| compound | symmetry | case | functional | remark | result | lab value |
|---|---|---|---|---|---|---|
| Nd3Ta2N6 | I4/mmm, tetragonal | - | r²SCAN | 4f moments left out | magnetization M 0.00 Bohr magnetons per atom | - |
| FeCo3H | Pm-3m, cubic | - | r²SCAN | - | formation energy per atom 0.04 eV/atom | - |
| VBr2 | P312 | - | r2SCAN+rVV10 | - | calculated Eg^dir 1.81 eV | - |
| AgUOsO6 | P2_1, monoclinic | - | r2SCAN+U | - | maximum on-site magnetic moment 1.13 Bohr magnetons; net magnetization 0.00 T; energy change from FM to the most stable non-FM ordering -88 meV per magnetic atom | - |
| MgPd | P4/mmm | - | r²SCAN | - | ρ 6.92 g/cc; electronic DOS g(EF) 0.34 per eV per atom | - |
| Tm6O7Se2 | P-3m1, trigonal | - | r²SCAN | - | ρ 9.42 g/cc; signed distance to the hull of all other phases (positive above) 37 meV/atom | - |
| sodalite-type LaB3C3 | - | start: r²SCAN | GW (G0W0 from r2SCAN) | - | calculated band gap Eg 1.29 eV | - |
| Na4Cu2S3 | Cm, monoclinic | - | r²SCAN | - | cell volume per atom 23.1 Å3/atom | - |
| ZrPdZn | Pnma, orthorhombic | - | r²SCAN | - | ρ 8.39 g/cc; signed distance to the hull of all other phases (positive above) 27 meV/atom; cohesive energy Ec 4.31 eV/atom; electronic DOS g(EF) 0.61 per eV per atom | - |
| β-tin selenide | - | - | vdW-DF-cx | - | cell volume per atom 25.9 Å3/atom | SnSe (Fm-3m): volume = 27.27 Å³/atom (diffraction) |
| NiFeF6 | P4/mmm, tetragonal | - | r2SCAN+U | - | maximum on-site magnetic moment 3.93 Bohr magnetons; energy change from FM to the most stable non-FM ordering 33 meV per magnetic atom | - |
| La2NBr2 | R-3m, rhombohedral | - | r2SCAN+rVV10 | - | formation energy per atom -1.93 eV/atom | - |
| TlCu(CN)2 | P21/c | - | HSE | - | magnetization M 0.00 Bohr magnetons per atom | - |
| UCoSi2 | Cmcm | - | r²SCAN | - | ρ 9.14 g/cc; signed distance to the hull of all other phases (positive above) -32 meV/atom; cohesive energy Ec 5.46 eV/atom; electronic DOS g(EF) 0.60 per eV per atom | - |
| K2NiSe2 | Immm, orthorhombic | - | HSE | - | calculated Eg^dir 2.67 eV | - |
| Ca3InGeI5 | P3m1, trigonal | - | HSE | - | calculated Eg^dir 1.40 eV | - |